GGA-PBE gives cubic HfTa₃C₄ (No. 221) (P = 5 GPa) a lattice parameter a of 4.493 Å, a mass density of 14.09 g/cc, an average nearest-neighbour interatomic distance of 2.246 Å, a smallest first-neighbour distance of carbon of 2.246 Å, a distance from carbon to the furthest atom in its first coordination sphere of 2.246 Å and a volumetric strain of -1.574 %.
rigid-ion Morse (force field) gives rutile (TiO₂) (+1.5% (100) biaxial strain) an E_strain of 5.879 meV per atom and an average in-plane stress (σxx + σyy)/2 (tensile > 0) of 5.908 GPa.
rev-vdW-DF2 gives trigonal InGa₃Se₃S (No. 156) a volume per atom of 25.2 Å³/atom.
PET-OMat-S (machine-learned potential) gives monoclinic Zr₂Ti₂CoPt (No. 12) (remark: without LO-TO splitting) an ω_max(Γ) of 337 cm^-1.
LDA+U gives tetragonal MgSnO₂ (No. 99) (remark: doubtful) a mh* (harmonic average over directions) of 1.694 m_0.
LDA gives cubic Rb₄Ca₃CdCl₁₂ (No. 229) (uniaxial strain ε = -0.75% along [001]) (remark: doubtful) a mh* (harmonic average over directions) of 1.473 m_0.
PBE+U predicts that monoclinic CdCr₄O₇ (No. 15) has a volume per atom of 14.3 Å³/atom.
rigid-ion Morse (force field) gives rhombohedral Zn₂SnGeO₆ (No. 146) (+3% (101̄0) biaxial strain) an E_strain of 21.51 meV per atom and an average in-plane stress (σxx + σyy)/2 (tensile > 0) of 10.77 GPa.
r²SCAN predicts that orthorhombic Ti₂N₂O (No. 36) (-3% (100) biaxial strain) has a calculated minimum direct band gap of 2.567 eV.
r2SCAN+D3(BJ) predicts that NaBiS2 (R-3m) has a calculated electronic band gap of 1.81 eV. Experimentally, NaBiS2 (alloy, Fm-3m) has a band gap of 1.4 eV (nanostructure, optical absorption).
r²SCAN predicts that a two-dimensional (2D) nanosheet of Tl₂O has a lattice parameter a of 3.522 Å, an average nearest-neighbour interatomic distance of 2.540 Å and a thickness between the outermost atoms of 3.042 Å.
MACE-MPA-0 (machine-learned potential) predicts that trigonal CaIn₂Si₂O₈ (No. 165) has a bulk modulus of 83 GPa.
r²SCAN predicts that trigonal LaAgOSe (No. 156) has a volume per atom of 23.6 Å³/atom.
HSE06@PBE gives tetragonal LiInO₂ (+2.4% (001) biaxial strain) a calculated electronic band gap of 3.39 eV. In the lab, unstrained LiInO2 (tetragonal, I41/amd) shows a band gap of 4.0 eV (powder, UV-vis diffuse reflectance).
GGA-PBEsol gives tetragonal PtPb₄ (No. 125) (P = 4.5 GPa) a volumetric strain of -6.261 %.
revTPSS gives LuSc3Ga2Al2O12 (R3) (+2.4% uniaxial strain along [0001]) (remark: doubtful: it includes the strain energy of another functional's geometry) an E_strain of 7.937 meV per atom.